First-principles data

At the PBEsol level, bromine substituting for sulfur (Br_S) in SnS₂ (tin disulfide) (I4₁/amd, No. 141) (1-in-16 replacement) shows a substitution energy of -0.4 eV.
According to PBEsol, MgCdIn4O8 (F-43m) has a mean electronic relative permittivity of 4.466.
At the MACE-MPA-0 (machine-learned potential) level, Pb₄HfZrSn₂O₁₂ (Amm2, No. 38) (remark: doubtful: the cell and its end members may not have kept one structure) shows an energy of mixing from Pb2ZrSnO6 and Pb2HfSnO6 in the Pmm2 structure of 0.594 meV/atom.
According to HSE06+D3(BJ)-ATM, the (11-20) surface of GaIn3As4 (R3m) (4.3 Å film) has a calculated band gap of 2.1 eV. As measured, bulk In0.75Ga0.25As (alloy, F-43m) has a band gap of 0.57 eV (12 K, band-to-band photoluminescence peak).
At the r2SCAN level, Co₄Cu (001) (Immm, No. 71) (film 6.1 angstroms in thickness) shows a magnetic moment of 1.5 μB per atom.
At the rev-vdW-DF2 level, ordered WTe₁.₅S₀.₅ (Cm, No. 8) shows an electron effective mass of 0.60 electron masses.
According to WC, a thin film exposing the (100) face of ordered W₀.₆Mo₀.₄ (~13 Å thick ({211} of the parent cubic lattice), outermost W replaced by Nb) has a density of states within about 0.2 eV of the Fermi level of 0.773 states/eV per atom.
According to r2SCAN, a neutral Hf vacancy (next to 6 N) in Hf4CN3 (Pm-3m) (32-atom cell) has a density of states within about 0.4 eV of the Fermi level of 0.210 states/eV per atom.
At the r2SCAN level, CsTlClI (P4mm, No. 99) (remark: doubtful) shows a hole mass (harmonic mean over directions) of 0.495 m_e.
According to r2SCAN, a sheet of Sc2Sb2Se2STe3 (remark: doubtful) has an ionization energy of 5.6 eV.
According to revPBE, D022 CrNi₃ (100) (film 5.2 angstroms in thickness) (remark: not the ground state) has a magnetic moment of 0.5 μB per atom.
According to AM05, Sn substituting for Ga in zinc-blende GaN (F-43m) (1 in 16) (remark: doubtful: it includes the strain energy of another functional's geometry) has a substitution energy of 3.0 eV.
At the PBEsol level, rocksalt nickel(II) oxide (001) (film 4.1 angstroms in thickness) (remark: not the ground state; doubtful) shows a magnetic moment of 0.8 μB per atom.
According to WC, Ga₅AlAs₆ (P1, No. 1) has a calculated widest gap near the Fermi level of 0.586 eV and a calculated gap between filled and empty levels of 0.586 eV.
According to r2SCAN, the (100) face of stishovite (silica) (film 14.8 angstroms in thickness) has an ionization energy of 9.0 eV. Experiment gives SiO2 (amorphous) an ionisation energy of 9.4 eV.
At the PBE level, a sheet of alpha-GeSe (Pnma) (2 layers) shows an electron affinity of 3.5 eV. Measurements on GeSe (Pnma) find an electron affinity of 4.27 eV (ionisation energy less the band gap).